compound & symmetry & system & method & remark & result & experiment \\
\hline
WSe$_{2}$ & P$\bar{6}$m2, #187 & - & PET-OMat-S+D3(BJ) (machine-learned potential) & - & mean atomic volume 20.5 Å3/atom & WSe2 (P63/mmc): volume = 20.26 Å³/atom (diffraction) \\
Sc$_{5}$AgS$_{8}$ & F$\bar{4}$3m, #216 & +0.5% (111) biaxial strain & DFT-HSE06 & - & computed lowest direct band-gap energy E$_{dir}$ 2.439 eV; strain energy E$_{s}$ 0.319 meV per atom; mean in-plane normal stress in the tension-positive convention 0.577 GPa & - \\
CuBr$_{2}$ & Pa$\bar{3}$, #205 & - & DFT-r2SCAN & doubtful & mean atomic volume 21.9 Å3/atom & CuBr2 (C2/m): volume = 25.58 Å³/atom (293 K, diffraction) \\
Hf$_{2}$TaNiSi$_{4}$ & Pmm2, #25 & - & DFT-PBEsol & - & heat of formation -0.43 eV atom⁻¹ & - \\